Calculated properties

We ran rev-vdW-DF2 on ordered Sn0.5Ge0.5Te (#31) and found that its mass density is 6.184 g/cm^3, its average distance from each atom to its closest neighbor is 2.886 Å, its a-axis lattice constant is 4.316 Å, its cell parameter along the b axis is 11.96 Å, its unit-cell parameter c is 4.647 Å and its average bond length from Te to its 3 closest atoms is 2.915 Å.
We ran PBE on alpha-GaLiO2 and found that its a-axis lattice constant is 2.947 Å, its unit-cell parameter c is 14.62 Å, its mass density is 4.923 g/cm^3, its average distance from each atom to its closest neighbor is 2.060 Å and its average bond length from Ga to its 6 closest atoms is 2.024 Å. Measurements on it find a = 2.911, c = 14.466 Å (powder). Measurements on GaLiO2 (orthorhombic, class 2mm, Pna21) find a density of 4.19 g/cm³.
We ran PBEsol on the (010) facet of TiSi (titanium silicide) (#65) (film thickness 6.2 Å) and found that its vacuum work function is 3.65 eV.
We ran PBE on the zinc-blende AsB (110) surface (film thickness 20.4 Å) and found that its ionization energy is 5.06 eV.
We ran revTPSS on the O4SiTi (100) surface (#65) (film thickness 9.5 Å) (remark: doubtful: it includes the strain energy of another functional's geometry) and found that its surface energy is 0.94 J/m2.
We ran PBE on the delafossite CoO2Pd (11-20) surface (film thickness 5.6 Å) and found that its vacuum work function is 4.59 eV. In experiments on CoO2Pd (R-3m), the work function is 7.8 eV (single crystal, (0001) face, scanning tunnelling microscopy).
When CrMoO5S (#6) is calculated with PBE+D3(BJ), the volume per atom is 17.2 Å³/atom.
When the (10-10) facet of Ga3Sc2AlN6 (gallium scandium aluminum nitride) (#157) (film thickness 4.9 Å) is calculated with PBEsol, the calculated band gap is 1.50 eV.